Calculated properties

When TiAg6Al6 [Immm] is calculated with r²SCAN, the calculated band gap is 0.00 eV.

We ran PBEsol on La2NiPtGa4Al8 [I4/mmm] and found that its calculated band gap is 0.00 eV.

We ran HSE06 on LaCeCu2Ge2 [P-6m2] (at the lattice parameters of LaCeCu2Si2) and found that its net magnetic moment is 0.17 μB per atom.

Experimentally, VPd2 (Immm) has a volume of 14.18 Å³/atom (diffraction). We ran PBEsol on VPd2 [Immm] and found that its volume is 13.8 Å³ per atom.

When CdCoAl4O8 [F-43m] is calculated with HSE06, the formation energy is -2.64 eV per atom.

When marcasite-type IrN2 is calculated with SCAN+rVV10, the calculated band gap is 0.00 eV.

When Sc6Si2BC [C2/m] is calculated with vdW-DF-cx, the density of states within about 0.2 eV of the Fermi level is 0.823 states/eV per atom.

When ZrSn2PtS8 [P3m1] (under uniaxial strain of +2% in the [1-100] direction) is calculated with r2SCAN+rVV10, the volume is 22.0 Å³ per atom.

When TaPt [Pmma] is calculated with PET-OMat-S (machine-learned potential) (remark: without LO-TO splitting), the highest zone-center phonon frequency is 164 cm⁻¹.

We ran r²SCAN on Tl2RuCl2Br4 [C2/m] (biaxially strained by -0.75% in the (010) plane) and found that its net magnetic moment is 0.22 μB per atom.

When Pd6NiBi [P4/mmm] (under uniaxial strain of -1% in the [001] direction) is calculated with LDA, the volume is 14.8 Å³ per atom.

When Ni2S3 [R-3] is calculated with HSE06, the calculated band gap is 0.00 eV.